| Compound | Symmetry | System | observed | Method | Remark | Result |
|---|---|---|---|---|---|---|
| CaRhCoP2 | I-4m2 | - | - | r²SCAN+rVV10 | - | electronic density of states near the Fermi level (within about 0.2 eV) 0.448 states/eV per atom; spin polarisation of the electronic states near the Fermi level 25.55 %; largest atomic spin magnetic moment 1.081 μB |
| Ca2AgSb | Fm-3m | - | - | PET-MAD-S 1.6+D3(BJ) (machine-learned potential) | - | mean atomic volume 26.1 Å^3/atom |
| Ni$_{4}$Mg$_{2}$AsP$_{3}$ | Amm2 | - | - | PET-OMat-S (machine-learned potential) | doubtful: the cell and its end members may not have kept one structure | mixing enthalpy with respect to I4/mmm MgNi$_{2}$P$_{2}$ and I4/mmm MgNi$_{2}$As$_{2}$ 7.365 meV/atom |
| La2AgCu | P4/mmm | - | - | r²SCAN+SOC | - | mean atomic volume 25.9 Å^3/atom |
| Al$_{2}$BAs$_{3}$ | Imm2 | - | - | r2SCAN | - | mean atomic volume 19.6 Å^3/atom |
| LiS | P$\bar{1}$ | - | - | MACE-MPA-0 (machine-learned potential) | - | mean atomic volume 18.2 Å^3/atom |
| ScLu$_{2}$Li$_{3}$Se$_{6}$ | P$\bar{3}$1m | - | - | PBEsol | - | CBM effective mass 0.52 m_0 |
| Al$_{2}$GaN$_{2}$P | Cm | under biaxial strain of +2.4% in the (100) plane, other dimensions fixed | - | HSE06 | - | computed direct band gap 1.226 eV |
| CuCaO$_{2}$ | Cmmm | - | - | r2SCAN | - | mean atomic volume 11.6 Å^3/atom |
| Lu2Al2GaN5 | R-3m | -2.4% uniaxial strain along [1-100] | - | r2SCAN | - | static ε$_{r}$ 41.8 |
| AlGaInSb$_{3}$ | Cm | - | - | PBEsol | - | bulk modulus B 49 GPa |
| SrCaAg$_{2}$Cl$_{6}$ | R3 | - | - | r2SCAN | - | CBM effective mass 0.43 m_0 |
| Ga$_{2}$Ni$_{4}$ZrY | P$\bar{6}$m2 | - | - | PBEsol | - | C$_{33}$ 180.9 GPa; C$_{44}$ 48.80 GPa; Hill-averaged Poisson ratio 0.323; longitudinal acoustic velocity (polycrystalline average) 5.160 km/s; transverse sound velocity v$_{t}$ of the polycrystalline aggregate 2.641 km/s; elastic Debye temperature θ$_{D}$ 357.5 K |
| HgNa$_{3}$F$_{6}$ | R3 | at p = 4 GPa | - | PET-MAD-S 1.6 (machine-learned potential) | - | mean atomic volume 13.2 Å^3/atom |
| B2 RuAl | Pm-3m | +1.5% shear strain between [001] and [110] | - | PET-MAD-S 1.6 (machine-learned potential) | without LO-TO splitting | maximum zone-center phonon frequency (no LO-TO splitting) 332 cm⁻¹ |
| TiRuSi | P-62m | - | - | PET-OMat-S (machine-learned potential) | - | formation energy -0.83 eV per atom |
| AlNaTe$_{2}$ | R$\bar{3}$m | - | - | r²SCAN+D3(BJ) | - | mean atomic volume 26.4 Å^3/atom |
| Hg$_{3}$MgSeSTe$_{2}$ | Pm | - | - | PBEsol | - | computed VBM–CBM gap 0.00 eV |
| Li$_{2}$CaSrP$_{2}$ | P$\bar{3}$m1 | - | - | PET-MAD-S 1.6 (machine-learned potential) | - | formation energy -1.18 eV per atom |
| SiSe$_{2}$ | Ibam | at p = 6 GPa | SiSe2 (bulk chain structure of edge-sharing tetrahedra, Ibam) at ambient pressure: highest zone-centre phonon = 515 cm⁻¹ (Raman) | LDA | without LO-TO splitting | maximum zone-center phonon frequency (no LO-TO splitting) 512 cm⁻¹ |
| Y$_{3}$MgO | Pm$\bar{3}$m | constrained to the MgSc$_{3}$O lattice | - | HSE06 | - | minimum optical phonon frequency ω$_{min}$ at the Γ point (imaginary modes negative) 130.2 cm⁻¹ |
| Pb$_{3}$P$_{4}$ | P$\bar{4}$3m | - | - | LDA | - | formation energy 0.30 eV per atom |
| CuSrF$_{4}$ | I4/mcm | - | - | SCAN | - | largest atomic spin magnetic moment 0.796 μB |
| inverse spinel SnCd$_{2}$O$_{4}$ | Imma | - | - | HSE06 | - | computed VBM–CBM gap 1.86 eV |
| Ag3Pd | Pm-3m | - | - | vdW-DF3-opt1 | without LO-TO splitting | maximum zone-center phonon frequency (no LO-TO splitting) 188 cm⁻¹ |
| MgCN2 | R-3m | -1% biaxial strain in the (11-20) plane | - | HSE06 | - | computed direct band gap 5.862 eV; elastic strain energy 2.209 meV/atom; average of the two in-plane principal stresses (tension taken as positive) -3.068 GPa |
| CrHfAs2 | P-3m1 | +2% biaxial strain in the (0001) plane, other dimensions held | - | HSEsol | - | computed VBM–CBM gap 0.00 eV |
| BiTlO$_{4}$ | Cmmm | - | - | r2SCAN | doubtful: a reported test of magnetic order or of stability may not show what is said of it | highest Gamma-point phonon wavenumber of the calculated cell 624.4 cm⁻¹ |
| CaFe2Si2 | I4/mmm | +2% uniaxial strain along [100], other dimensions held | - | LDA | - | magnetization M 0.53 μB/atom |
| Ga2SSeTe | Cc, monoclinic | - | - | PBEsol | - | computed VBM–CBM gap 0.80 eV |
| Al$_{8}$Mg | I4/mmm | - | - | LDA | - | mean atomic volume 16.3 Å^3/atom |
| ε-SnAg$_{3}$ | - | uniaxial strain ∥ [010]: -1.5% | - | PBEsol | - | minimum optical phonon frequency ω$_{min}$ at the Γ point (imaginary modes negative) 63.92 cm⁻¹ |